DFT results

According to hybrid DFT (HSE06), Sc2ZnSSe3 (P1) has a highest Γ-point phonon frequency of the simulation cell of 338.8 cm^-1.

At the rVV10 level, ordered Mo0.5W0.5S2 (P-6m2) shows a highest Γ-point phonon frequency of the simulation cell of 444.1 cm^-1.

At the r²SCAN+D3(BJ) level, GaAuSeS (C2) shows a highest Γ-point phonon frequency of the simulation cell of 364.3 cm^-1 and an alloy formation enthalpy from the I-42m parent compounds AuGaSe2 and AuGaS2 of -2.026 meV per atom.

At the hybrid DFT (HSE06) level, TlNa2KBr3Cl (Pm) shows a highest Γ-point phonon frequency of the simulation cell of 165.0 cm^-1 and an alloy formation enthalpy from the P2/m parent compounds KNa2TlCl4 and KNa2TlBr4 of 3.992 meV per atom.

According to DFT (PBEsol), ZnBeSe2 (P-4m2) has a highest Γ-point phonon frequency of the simulation cell of 518.9 cm^-1 and an alloy formation enthalpy from the F-43m parent compounds ZnSe and BeSe of 23.88 meV per atom.

According to DFT (LDA), chalcopyrite cadmium germanium arsenide has a highest Γ-point phonon frequency of the simulation cell of 264.2 cm^-1.

At the DFT (r2SCAN) level, CdRbSbBr2Cl4 (C2) shows a highest Γ-point phonon frequency of the simulation cell of 233.0 cm^-1 and an alloy formation enthalpy from the P312 parent compounds RbCdSbCl6 and RbCdSbBr6 of -1.554 meV per atom.

At the PET-MAD-S 1.6 (machine-learned potential) level, ZnCd2SeS2 (Cmc21) shows a highest Γ-point phonon frequency of the simulation cell of 307.8 cm^-1.

At the PET-OMat-S (machine-learned potential) level, Pd2InGaSn2 (P-4m2) shows a highest Γ-point phonon frequency of the simulation cell of 176.3 cm^-1 and an alloy formation enthalpy from the F-43m parent compounds PdInSn and PdGaSn of 3.926 meV per atom.

At the PET-OMat-S (machine-learned potential) level, Hf3Ru2Ga (P4/mmm) shows a highest Γ-point phonon frequency of the simulation cell of 212.7 cm^-1.

According to DFT (r2SCAN), AuK5Br4 (C2/m) has a highest Γ-point phonon frequency of the simulation cell of 134.7 cm^-1.

At the PET-OMat-S (machine-learned potential) level, SnGe7 (I-42m) shows a highest Γ-point phonon frequency of the simulation cell of 184.0 cm^-1.

According to SevenNet-0 (machine-learned potential), TlCuSe2 (I-42d) has a highest Γ-point phonon frequency of the simulation cell of 172.8 cm^-1.

When RuAl (Pm-3m) is measured, the Poisson's ratio is 0.28 (polycrystal, experimental column of Table 8). According to DFT (LDA), B2 RuAl has a highest Γ-point phonon frequency of the simulation cell of 349.1 cm^-1, a Voigt-Reuss-Hill Poisson ratio ν_VRH of 0.281, a polycrystalline longitudinal sound velocity of 6.900 km/s, a S-wave velocity of the polycrystalline material of 3.809 km/s and a Debye temperature from elastic constants of 538.2 K.

At the DFT (r2SCAN) level, SrSn2SbAs (C2/m) shows a highest Γ-point phonon frequency of the simulation cell of 174.8 cm^-1 and an alloy formation enthalpy from the R-3m parent compounds SrSn2Sb2 and SrSn2As2 of 18.24 meV per atom.

At the hybrid DFT (HSE06) level, La2CoNiO6 (R-3) shows a highest Γ-point phonon frequency of the simulation cell of 629.0 cm^-1, a largest atomic spin magnetic moment of 1.653 μ_B and an alloy formation enthalpy from the R-3c parent compounds LaNiO3 and LaCoO3 of -25.36 meV per atom.